DFT results

When CNNbTa (space group P3m1) (-1.2% uniaxial strain along [0001]) is calculated with r²SCAN, the average lateral strain is 0.191 %. We ran PBE on CN2NbZr2 (space group Immm) and found that its ρ is 7.331 g/cm³, its nearest-neighbor distance averaged over all atoms is 2.263 Å, its cell length a is 3.243 Å, its unit cell dimension b is 4.527 Å, its cell length c is 9.733 Å and its average nearest-neighbor distance at the 6-coordinate Nb site is 2.278 Å. When defect chalcopyrite Ga2HgTe4 (space group I-4) is calculated with PBE+D3(BJ), the formation enthalpy is -0.3 eV/atom. We ran PBEsol on spinel CuS4Ti2 (at 1.5 GPa) and found that its cell volume per atom is 17 Å³ per atom. Experiment gives CuS4Ti2 (Fd-3m) at ambient pressure a volume of 17.89 Å³/atom (293 K, diffraction). When Nb2Si (space group P-3m1) is calculated with PET-OMat-S (machine-learned potential), the formation enthalpy is -0.1 eV/atom. We ran PET-OMat-S (machine-learned potential) on PbSb (space group Fm-3m) and found that its cell volume per atom is 32 Å³ per atom. When AsNb2P3Ta2 (space group Cm) (+1.2% biaxial strain in the (010) plane) is calculated with PBEsol, the elastic strain energy is 4.348 meV/atom and the average of the two in-plane principal stresses (tension taken as positive) is 3.799 GPa. When N2SnZn (space group P3m1) is calculated with PBEsol, the theoretical electronic band gap is 0.0 eV.